{"formula": "hexagonal NbB2", "xc": "revTPSS", "V/N [Å^3/atom]": 9}
{"formula": "tetragonal lanthanum silicide La5Si3", "sg": "I4/mcm", "expt.": "volume 28.05 Å³/atom (diffraction)", "xc": "BLYP", "V/N [Å^3/atom]": 30}
{"formula": "monoclinic lanthanum titanium oxide La2Ti2O7", "sg": "P21", "expt.": "volume 12.65 Å³/atom (diffraction)", "xc": "r²SCAN", "V/N [Å^3/atom]": 13}
{"formula": "half-Heusler ZrNiSn", "sg": "F-43m", "expt.": "volume 19.04 Å³/atom (diffraction)", "xc": "HSEsol", "V/N [Å^3/atom]": 18}